compound, space group, system, functional, remark, result, experimental value
triclinic yttrium rhodium silicide (Y₃RhSi₃), P-1, "neutral Y vacancy (V_Y) (16-fold site), simulation box of 28 atoms", PBEsol, -, density of states within about 0.4 eV of the Fermi level 0.603 states/eV per atom, -
monoclinic intermetallic Pd₂AuAg₂In₂, C2/m, -, PBEsol, -, volume 17 Å³ per atom, -
cubic francium manganese fluoride (FrMnF₃), Pm-3m, "Fe incorporated on the Mn sublattice (Fe_Mn), 1 in every 6 substituted", r2SCAN+rVV10, -, calculated gap between filled and empty levels 1.406 eV, -
monoclinic Hg₆SeTe₅, P2, "As incorporated on the Te sublattice (As_Te) (site 1 of 3), 1 in every 10 substituted", HSE06, -, calculated widest gap near the Fermi level 0.954 eV; calculated gap between filled and empty levels 0.000 eV, -
β-FeSO₄, -, "neutral H interstitial (Hᵢ), simulation box of 48 atoms", LC-ωPBE, doubtful, calculated widest gap near the Fermi level 5.555 eV, -
trigonal Ga₃N₂P, P31m, "(10-10) surface, 15.3 Å thin film", r²SCAN, -, surface energy 0.6 J/m², -
orthorhombic intermetallic Ba₂AgIn₇, C222, "Zn incorporated on the In sublattice (Zn_In) (site 1 of 5), 1 in every 21 substituted", r2SCAN+SOC, doubtful: it includes the strain energy of another functional's geometry, substitution energy 0.3 eV, -
trigonal intermetallic Pt₂PdSn₆, P-3m1, "(10-10) surface, 15.7 Å thin film", PBEsol, -, density of states within about 0.2 eV of the Fermi level 0.468 states/eV per atom, -
monoclinic zirconium telluride (ZrTe₃), P2₁/m, "S incorporated on the Te sublattice (S_Te) (site 1 of 3), 1 in every 24 substituted", rev-vdW-DF2, doubtful: it includes the strain energy of another functional's geometry, substitution energy -0.8 eV, -
monoclinic AgZrPO₅, C2/c, "As incorporated on the P sublattice (As_P), 1 in every 4 substituted", rSCAN, doubtful: it includes the strain energy of another functional's geometry, substitution energy 4.1 eV, -
orthorhombic intermetallic HfZrAu₁₀Ag₄, Cmmm, -, MS1, doubtful: it includes the strain energy of another functional's geometry, formation energy -0.3 eV per atom, -
Heusler NbCo₂Al, -, -, LAK, -, density of states within about 0.4 eV of the Fermi level 0.241 states/eV per atom; spin polarisation near the Fermi level 84.59 %; largest spin moment on one atom 1.284 μB, ordered moment 0.67 μB (for Co)